Simulation summary

We ran r²SCAN on Heusler Co2TiAl (Fm-3m) and found that its ΔH$_{f}$ is -0.60 eV per atom. When Co2TiAl (Fm-3m) is measured, the formation enthalpy is -220 kJ/mol (powder, 298 K, high-temperature direct synthesis calorimetry).

When BeGeAsP (Cc, no. 9) is calculated with Boltzmann equation in r2SCAN, the wave-like tunneling fraction of the lattice thermal conductivity at room temperature from the Boltzmann transport equation with r2SCAN is 0.10 %, the anisotropy factor κ$_{lat}$(max)/κ$_{lat}$(min) at room temperature from the BTE with the r2SCAN meta-GGA is 1.10, the lattice thermal conductivity along the least conductive direction at room temperature (BTE, r2SCAN) is 46.07 W/(m·K), the mean relative spectral width of the phonon modes at room temperature from Boltzmann transport theory at the r²SCAN level is 0.29 % and the r2SCAN BTE lattice thermal conductivity at room temperature, averaged over x, y and z is 47.66 W/(m·K).